First-principles data

[r²SCAN+D3(BJ)-ATM] Nb4TiCN4 [R3m], under an applied pressure of 2.5 GPa: volume = 10.5 Å³ per atom
[GFN1-xTB (tight binding)] WS2 [P63/mmc], biaxially strained by +1% in the (0001) plane: volume = 17.4 Å³ per atom [experiment: unstrained WS2 (P63/mmc): volume = 17.68 Å³/atom (diffraction)]
[GGA-PBEsol] cubic Laves phase LuAl2: volume = 18.9 Å³ per atom
[GGA-PBEsol] ilmenite NaBiO3 [R-3]: volume = 14.5 Å³ per atom [experiment: volume = 14.30 Å³/atom (diffraction)]
[GFN1-xTB (tight binding)] W3MoS4Se4 [Pmm2], biaxially strained by -2% in the (010) plane: volume = 17.4 Å³ per atom
[PET-OMat-S+D3(BJ) (machine-learned potential)] ZrMo2O8 [P-3m1]: volume = 16.6 Å³ per atom [experiment: ZrMo2O8 (C2/c): volume = 13.00 Å³/atom (diffraction)]
[PET-OMAD-S (machine-learned potential)] PbBe2Ge2 [P4/nmm], +4.5% uniaxial strain along [100]: volume = 16.9 Å³ per atom
[PET-OMAD-S (machine-learned potential)] 39R-SiC, biaxially strained by +3% in the (0001) plane: volume = 10.9 Å³ per atom [experiment: unstrained SiC (P3m1): volume = 10.34 Å³/atom (diffraction)]
[GGA-PBEsol] SrCdPb2S6 [I-42m]: volume = 26.4 Å³ per atom
[GGA-PBE] BPO4 [P3121], under an applied pressure of 15 GPa: volume = 8.7 Å³ per atom [experiment: BPO4 (P3121) at ambient pressure: volume = 9.48 Å³/atom (diffraction)]
[PET-MAD-S 1.6 (machine-learned potential)] CaZn2 [Imma], under an applied pressure of 3 GPa: volume = 19.4 Å³ per atom
[GGA-PBEsol] Hf2TiSiO8 [I-4m2]: volume = 11.3 Å³ per atom
[PET-OMat-S (machine-learned potential)] Fe2Pt3Ni3 [Pmm2]: volume = 13.1 Å³ per atom
[PET-OMAD-S (machine-learned potential)] AlB5N6 [Cm], under an applied pressure of 16 GPa: volume = 6.3 Å³ per atom
[GGA-PBEsol] GaB2AsSb2 [Imm2]: volume = 19.4 Å³ per atom
[PET-OMAD-S (machine-learned potential)] Co4GeSi3 [R3]: volume = 10.9 Å³ per atom
[GGA-PBE] Bi2O2Te [I4/mmm]: volume = 21.2 Å³ per atom
[GFN1-xTB (tight binding)] In2GaN3 [Cm], biaxially strained by -0.5% in the (010) plane: volume = 15.6 Å³ per atom
[GGA-PBEsol] TiO2 [Fd-3m]: volume = 24.2 Å³ per atom [experiment: TiO2 (P42/mnm): volume = 10.40 Å³/atom (diffraction)]
[GGA-PBEsol] BaAg2TiSe4 [I222]: volume = 26.0 Å³ per atom
[r²SCAN+D3(BJ)] Ga4TeSe3 [P3m1]: volume = 26.0 Å³ per atom
[MACE-MPA-0 (machine-learned potential)] Sr2ZrTiO6 [I4/m]: volume = 13.3 Å³ per atom
[MACE-MPA-0 (machine-learned potential)] BaMnO3 [P63mc]: volume = 14.6 Å³ per atom [experiment: BaMnO3 (P63/mmc): volume = 13.54 Å³/atom (diffraction)]
[vdW-DF] ZrPt3Se8 [P2/m] (remark: doubtful: it relaxed to a cell whose proportions differ from the given one's by over 8%): volume = 26.1 Å³ per atom